First-principles data

Mg2GeO4 in Fd-3m, +1.5% uniaxial strain along [001]
functional: HISS
calculated band gap: 6.55 eV
lab value: Mg2GeO4 (spinel, Fd-3m): optical gap 5.1 eV (film, spectroscopic ellipsometry)

ScAl4Sb5 in I-4
functional: B1WC
calculated band gap: 1.98 eV

Cs2NaLuI6 in Fm-3m
functional: r2SCAN
calculated band gap: 3.85 eV

B4As3P in Cm
functional: HISS
calculated band gap: 2.02 eV

AuCrSe2 in R3m
functional: PBEsol
calculated band gap: 0.00 eV

Cr3Si-type Ti3Pt, under 4.5 GPa pressure
functional: r2SCAN
calculated band gap: 0.00 eV
lab value: Ti3Pt (A15, Pm-3n) at ambient pressure: band gap 0 eV (a metal, no gap)

YAlN2 in P3m1
functional: GW (G0W0 from PBE)
calculated band gap: 2.70 eV

Mg2ZnAs2 in P3m1, -2.25% equibiaxial strain in (0001)
functional: HSE06
calculated band gap: 1.17 eV

Sr2BiBr2 in I4/mmm
functional: r2SCAN
calculated band gap: 0.00 eV

Ba2AgCuP2 in P-6m2
functional: HSE06
remark: doubtful
calculated band gap: 0.47 eV

InAlO3 in R3m, +1.5% strain along [11-20], no Poisson relaxation
functional: HSE06
calculated band gap: 3.77 eV

BaS3 in Aea2, +1.2% uniaxial strain along [010]
functional: DD-PBE0+SOC
calculated band gap: 2.65 eV
lab value: BaS3 (P-421m): band gap 2.51 eV (nanostructure, diffuse reflectance)

Mg3HgRhNi in C2
functional: HISS
calculated band gap: 0.00 eV

Co2TaSi2 in Fmmm
functional: HSE06
calculated band gap: 0.00 eV

AuSnSb in Pmn2_1, using the NiSnSb cell parameters
functional: LDA
calculated band gap: 0.00 eV

Cs2P2SO5 in Imm2, -1% equibiaxial strain in (001)
functional: HISS
calculated band gap: 6.28 eV

Al7As2Sb5 in R3m
functional: PBEsol
calculated band gap: 0.41 eV

Y6InAgZn4 in I4/mmm
functional: HSEsol
calculated band gap: 0.00 eV

ordered Mg0.2Hg0.8S0.8Se0.2 in R3m, biaxially strained by +1.6% in the (0001) plane, cell otherwise fixed
functional: HISS
calculated band gap: 1.14 eV

VSn2S5Se in P3m1, using the ZrSn2S5Se cell parameters
functional: HISS
calculated band gap: 0.00 eV

ordered Na0.5Li0.5AlO2 in R-3m, 1/1 superlattice
functional: TM
calculated band gap: 5.59 eV

ZrS in P4/nmm, +2% biaxial strain in the (001) plane, other dimensions held
functional: HSE06
calculated band gap: 0.00 eV
lab value: unstrained ZrS (NaCl type, Fm-3m): band gap 0 eV (a metal, no gap)

ordered Cu2HgSi0.5Ge0.5S4 in Pm, +1% strain along [100], no Poisson relaxation
functional: HSE06
calculated band gap: 1.44 eV

TaIrSi in F-43m, -4.5% uniaxial strain along [111]
functional: DSH
calculated band gap: 1.13 eV